First-principles data

Calculations on AlN$_{3}$Sc$_{2}$ (P-3m1) with r²SCAN yield a calculated minimum direct band gap of 2.265 eV. With DD-RSH-CAM, we obtain for CdZnGeSe4 (I-4) (+2.4% uniaxial strain along [100], other dimensions held) a calculated minimum direct band gap of 2.088 eV. Calculations on Ga3B2P5 (Imm2) with BLYP yield a calculated minimum direct band gap of 1.077 eV. With GLLB-SC, we obtain for Ag$_{2}$Ga$_{2}$SSe$_{3}$ (C2) ((001)-plane biaxial strain: -0.8%) a calculated minimum direct band gap of 1.418 eV. Calculations on dilithium oxide (P4$_{2}$/mnm) ((001)-plane biaxial strain: +1%) with r²SCAN yield a calculated minimum direct band gap of 4.115 eV. With DD-r2SCANH, we obtain for AlGa$_{2}$InP$_{4}$ (Amm2) a calculated minimum direct band gap of 2.279 eV. With HSE, we obtain for magnesium boronitride (P4/mmm) (+1.2% shear, axes [110] and [001]) a calculated minimum direct band gap of 1.509 eV. With mTASK, we obtain for BIn$_{3}$P$_{4}$ (R3m) (using the Ga$_{3}$BP$_{4}$ cell parameters) a calculated minimum direct band gap of 0.378 eV. With GGA-PBEsol, we obtain for N$_{2}$OTi$_{2}$ (I4/mmm) a calculated minimum direct band gap of 0.945 eV. Calculations on cubic antiperovskite Mg$_{3}$NSb (2 GPa) with HSE yield a calculated minimum direct band gap of 1.551 eV. Measurements on Mg3NSb (Pm-3m) find a smallest direct gap of 1.3 eV (film, 295 K, optical absorption onset). Calculations on Pb6SnSe7 (I4/mmm) with HSE yield a calculated minimum direct band gap of 0.468 eV and a hole effective mass (harmonic mean over directions) of 0.149 mₑ. Calculations on GaIn$_{2}$N$_{5}$Y$_{2}$ (R-3m) ((10-10)-plane biaxial strain: -1.5%) with HSE yield a calculated minimum direct band gap of 2.563 eV, an E$_{strained}$ − E$_{unstrained}$ of 5.621 meV atom⁻¹ and a ⟨σ$_{∥}$⟩ (tension positive) of -5.007 GPa. Calculations on AsCa$_{4}$ClSSe (I-4m2) (ε_[100] = +1%, uniaxial) with r2SCAN+D3(BJ)-ATM yield a calculated minimum direct band gap of 1.743 eV. With PBEsol0, we obtain for AlCdSbSe (R3m) a calculated minimum direct band gap of 1.728 eV. With LC-ωPBE, we obtain for Al$_{3}$PSb$_{2}$ (P3m1) (ε_[0001] = -0.8%, uniaxial) a calculated minimum direct band gap of 5.443 eV. Calculations on KInS (P21/m) (+1% biaxial strain in the (001) plane) with HISS+SOC yield a calculated minimum direct band gap of 2.031 eV.